Computed values

RuCuAl₂ (P4/mmm, tetragonal) / r2SCAN / enthalpy of formation -0.55 eV per atom
Fe₈Co₂Ga (C2/m, monoclinic), (201̄) facet / r2SCAN / workfunction 4.59 eV
Ca₄Al₆O₁₃ (I4̄3m, cubic) / G0W0 with the Bethe-Salpeter equation (from r2SCAN) / calculated optical energy gap from BSE on top of G0W0 5.67 eV / lowest direct exciton energy (G0W0+BSE) 5.67 eV / calculated exciton binding energy included in the optical gap 1.08 eV
Sc₆ReO₁₂ (R3̄, rhombohedral) / r2SCAN / rigidity modulus 72 GPa / E 190 GPa
Ge2Sb2Se5 (P21/m) / r2SCAN+rVV10 / rigidity modulus 23 GPa / E 55 GPa
Nb₅Si₂As (I4/mcm, tetragonal), (110) facet / r2SCAN+rVV10 / γ_surf 2.55 J/m^2
FeTiO₃ (Cc, monoclinic) / r2SCAN+U / rigidity modulus 73 GPa / E 192 GPa
LiSrAs (Pnma, orthorhombic) / r2SCAN / net spin moment 0.00 μ_B/atom
Ca₃Ag₃In₈ (Immm, orthorhombic), (012) facet / r2SCAN / workfunction 3.79 eV
MgCd3Te4 (P-43m), start: r²SCAN / G₀W₀@r2SCAN / lowest direct QP gap from one-shot GW starting from r2SCAN 2.38 eV / lowest direct bandgap relative to the fundamental bandgap (one-shot GW from r2SCAN) 0.00 eV
Sc₄RhCu₃ (Im3̄m, cubic) / r2SCAN / rigidity modulus 44 GPa / E 117 GPa
Ba₅Yb₈Zn₄O₂₁ (I4/m, tetragonal) / HSE06 (remark: the magnetic order is undecided) / net spin moment 0.00 μ_B/atom
ThHfN₂ (R3̄m, rhombohedral) / r2SCAN / volume 14.1 Å³ per atom
InAl₂N₃ (Cmc2₁, orthorhombic) / r2SCAN, without spin-orbit coupling, averaged at 300 K, over all directions / direction-averaged hole mass 1.62 m0
MnNbSe₅ (P2₁/m, monoclinic) / r2SCAN+rVV10 (remark: the magnetic order is undecided) / net spin moment 0.53 μ_B/atom
MgPdCd (P6₃/mmc, hexagonal), (101̄0) facet / r2SCAN (remark: perhaps lowered by a distortion) / γ_surf 1.00 J/m^2
Ra₃V₄O₁₃ (C2/c, monoclinic) / r2SCAN / rigidity modulus 16 GPa / E 43 GPa
SnBrCl (Pnma, orthorhombic) / r2SCAN+rVV10 / enthalpy of formation -1.04 eV per atom
SnGe (F4̄3m, cubic) / r2SCAN / mass density 5.52 g/cm^3 / energy above the convex hull of competing phases 30 meV per atom / cohesion energy 3.54 eV per atom / N(E_F) 0.00 per eV per atom
TcZn₁₅Sn₁₆As₂₄N₈ (P1, triclinic), (100) facet / r2SCAN / γ_surf 0.71 J/m^2
ScZr₂N₃ (Immm, orthorhombic) / RPBE / DFT (RPBE) adsorption energy for H* 0.00 eV
Hf₃CuGa₃ (C2/m, monoclinic) / r2SCAN+rVV10 / K_0 141 GPa
La₅B₄N₉ (Pbcm, orthorhombic), neutral V_B, in the boron-rich limit / r2SCAN / E_form 5.21 eV
Nb₃Cu₂ (I4/mmm, tetragonal), (110) facet, slab: large / RPBE / DFT (RPBE) adsorption energy for O* -2.248 eV
diopside (CaMgSi2O6) (C2/c), neutral Si vacancy, Si-rich / r2SCAN / E_form 12.03 eV
SrO₂ (Immm, orthorhombic) / HSE06 / calculated E_gap 4.29 eV
Rb2US4 (I4/mmm) / r2SCAN+rVV10 / K_0 35 GPa
Cd₂Sn₂SbAs₃ (C2, monoclinic) / derived from HSE06, and from the study of doping limits (r2SCAN+rVV10, against HSE06's band edges) / doping-limit window width 0.91 eV
Sm₄CoAl (F4̄3m, cubic) / r2SCAN / volume 25.8 Å³ per atom
Cu₇Au (Fm3̄m, cubic), (111) facet / r2SCAN (remark: on the Cu side of (111), next to Cu) / r2SCAN H₂O* dissociation barrier 1.12 eV / r2SCAN H₂O(g) dissociative chemisorption barrier 0.80 eV / final-state energy for H₂O dissociation onto adjacent sites (r2SCAN) -0.40 eV / r2SCAN saddle-point energy for H₂O dissociation 0.805 eV
BiHg₄Se₂Cl₅ (P2₁/c, monoclinic) / HSE06 / calculated E_gap 3.06 eV [experimental value: band gap = 2.53 eV (powder, diffuse reflectance)]
ZrNi2ZnAl4 (I4/mmm) / r2SCAN / net spin moment 0.00 μ_B/atom